* IrCo2PtSi4 [Pmmm], on the lattice of IrCo2NiSi4: DFT (r2SCAN) electronic density of states near the Fermi level (within about 0.2 eV) 0.336 states/eV per atom, DOS spin polarization near EF 13.54 %, maximum spin magnetic moment on a single atom 0.700 μB
* NiCu [Pm-3m]: LDA (VWN) electronic density of states near the Fermi level (within about 0.2 eV) 1.805 states/eV per atom, average Fermi velocity 1.726 10⁵ m/s, DOS spin polarization near EF -21.61 %, maximum spin magnetic moment on a single atom 0.103 μB
* Pd3Se [Cmcm]: DFT (PBEsol) electronic density of states near the Fermi level (within about 0.2 eV) 0.433 states/eV per atom
* Y4TiP5 [I4/m]: hybrid DFT (HSE06) electronic density of states near the Fermi level (within about 0.2 eV) 0.206 states/eV per atom
* L12 TiCo3 [Pm-3m]: PBEsol+SOC electronic density of states near the Fermi level (within about 0.2 eV) 1.344 states/eV per atom, maximum spin magnetic moment on a single atom 0.958 μB, max. abs. orbital moment on a single atom 0.051 μB
* Cu7Ag [Fm-3m]: DFT (r2SCAN) electronic density of states near the Fermi level (within about 0.2 eV) 0.300 states/eV per atom
* Fe4IrGa5 [P4/mmm], on the lattice of Fe4IrAl5: MS-B86bl electronic density of states near the Fermi level (within about 0.2 eV) 0.659 states/eV per atom, DOS spin polarization near EF -55.30 %, maximum spin magnetic moment on a single atom 1.001 μB
* manganese telluride (MnTe) [P63/mmc]: revTPSS electronic density of states near the Fermi level (within about 0.2 eV) 0.101 states/eV per atom, maximum spin magnetic moment on a single atom 4.003 μB; vs observed: ordered moment = 4.62 μB (for Mn, at 2 K, by neutron diffraction, on a single crystal)
* NiAuCo3In [P-6m2]: PBEsol+SOC electronic density of states near the Fermi level (within about 0.2 eV) 1.346 states/eV per atom, maximum spin magnetic moment on a single atom 1.701 μB, max. abs. orbital moment on a single atom 0.104 μB
* Hf2Si3Ge [Amm2]: AM05 electronic density of states near the Fermi level (within about 0.2 eV) 0.257 states/eV per atom
* Ni3Te4 [R-3m], at 20 GPa: hybrid DFT (HSE06) electronic density of states near the Fermi level (within about 0.2 eV) 0.481 states/eV per atom
* IrBi2 [C2/m]: DFT (r2SCAN) electronic density of states near the Fermi level (within about 0.2 eV) 0.450 states/eV per atom, Hill shear modulus 15.87 GPa, VRH-averaged elastic modulus E 42.37 GPa, isotropic Poisson ratio (VRH) 0.335, longitudinal acoustic velocity (polycrystalline average) 2.242 km s⁻¹, shear sound speed (polycrystalline) 1.116 km s⁻¹
* UCoGa5 [P4/mmm], +1% biaxial strain in the (001) plane: hybrid DFT (HSE06) electronic density of states near the Fermi level (within about 0.2 eV) 0.323 states/eV per atom, strain energy per atom 2.208 meV per atom, average in-plane stress (σxx + σyy)/2 (tensile > 0) 2.094 GPa
* CoPtNi2Si4 [I4mm], +1.2% biaxial strain in the (001) plane: mTASK electronic density of states near the Fermi level (within about 0.2 eV) 0.250 states/eV per atom
* Au3Cu2 [R-3m]: DFT (PBEsol) electronic density of states near the Fermi level (within about 0.2 eV) 0.297 states/eV per atom
* Hf2MoCd [P4/mmm]: DFT (PBEsol) electronic density of states near the Fermi level (within about 0.2 eV) 0.740 states/eV per atom, average Fermi velocity 3.848 10⁵ m/s, Hill shear modulus 51.05 GPa, VRH-averaged elastic modulus E 135.1 GPa, stiffness matrix element C11 218.4 GPa, stiffness matrix element C12 105.0 GPa